Formula  Space group  experimental value  Functional  Remark  Bulk modulus B_0 [GPa]
zinc-blende InAs  -  bulk modulus = 58 GPa  revPBE  -  46
ScCu2InO4  P2/m, No. 10  -  SevenNet-0 (machine-learned potential)  -  130
TiPdSi2  Pmmm  -  DFT (PBEsol)  -  164
In2ScLaO6  P-6m2, No. 187  -  DFT (PBEsol)  -  132
Ba2CrNiO6  P4/mmm, No. 123  -  PET-OMat-S (machine-learned potential)  doubtful: it relaxed to a cell whose proportions differ from the given one's by over 8%  103
rutile MnF2  -  bulk modulus = 88 GPa  DFT (PBEsol)  doubtful  97
rock-salt TiN  Fm-3m, No. 225  bulk modulus = 318 GPa (rock-salt)  PET-OMat-S (machine-learned potential)  -  278
LuTeF  R-3m, No. 166  -  WC  -  66